Compound & Symmetry & experiment & Theory & Isotropic shear modulus [GPa] & Isotropic Young's modulus [GPa] & Isotropic Poisson's ratio & Elastic constant C11 [GPa] & Elastic constant C12 [GPa] & Elastic constant C13 [GPa] \\
\hline
hexagonal close-packed Re & - & shear modulus = 178.6 GPa, Young's modulus = 462 GPa (hcp), Poisson's ratio = 0.26 (hexagonal, polycrystal, derived from measured elastic moduli), C11 = 618.2 GPa (hexagonal, single crystal, 298 K), C12 = 270 GPa (single crystal, 298 K, adiabatic), C13 = 207.8 GPa (hexagonal, single crystal, 298 K) & vdW-DF2 & 147 & 380 & 0.294 & 514 & 223 & 182 \\
Tl$_{3}$AsSe$_{3}$ & R3m & C11 = 33.9 GPa (acoustic velocity) & rev-vdW-DF2 & 6.66 & 18.1 & 0.362 & 29.6 & 16.4 & 18.5 \\
hexagonal ReB$_{2}$ & - & shear modulus = 276 GPa (polycrystal, 300 K, resonant ultrasound spectroscopy), Young's modulus = 661 GPa (hexagonal ReB2 type, 295 K, resonant ultrasound spectroscopy), Poisson's ratio = 0.163 (polycrystal, 300 K, resonant ultrasound spectroscopy), C11 = 674 GPa (hexagonal ReB2 type, 295 K, resonant ultrasound spectroscopy), C12 = 192 GPa (hexagonal ReB2 type, 295 K, resonant ultrasound spectroscopy), C13 = 185 GPa (295 K, resonant ultrasound spectroscopy) & revPBE & 268 & 634 & 0.181 & 624 & 153 & 120 \\
Cr$_{2}$MgO$_{4}$ & Cmcm & - & optB88-vdW & 98.4 & 252 & 0.281 & 349 & 114 & 72.6 \\
B32 InLi & - & C11 = 55.89 GPa (single crystal, 293 K, ultrasonic), C12 = 41.69 GPa (single crystal, 293 K, ultrasonic) & r2SCAN+rVV10 & 20.8 & 53.5 & 0.284 & 51.7 & 36.2 & 36.2 \\
sillenite Bi$_{12}$GeO$_{20}$ & - & shear modulus = 34.95 GPa (cubic, single crystal, 295 K, Hill average of single-crystal constants, adiabatic, resonance), Young's modulus = 82 GPa, Poisson's ratio = 0.216 (cubic, single crystal, 295 K, Hill average of single-crystal constants, adiabatic, resonance), C11 = 128 GPa (single crystal, 300 K), C12 = 30.5 GPa (single crystal, constant electric field) & optB86b-vdW & 34.0 & 86.1 & 0.266 & 126 & 29.2 & 29.2 \\
cubic MnTlCl$_{3}$ & - & - & BEEF-vdW & 14.6 & 37.5 & 0.284 & 47.9 & 19.3 & 19.3 \\
brownmillerite Fe$_{2}$Ca$_{2}$O$_{5}$ & - & - & PBE & 49.1 & 130 & 0.320 & 183 & 87.9 & 83.7 \\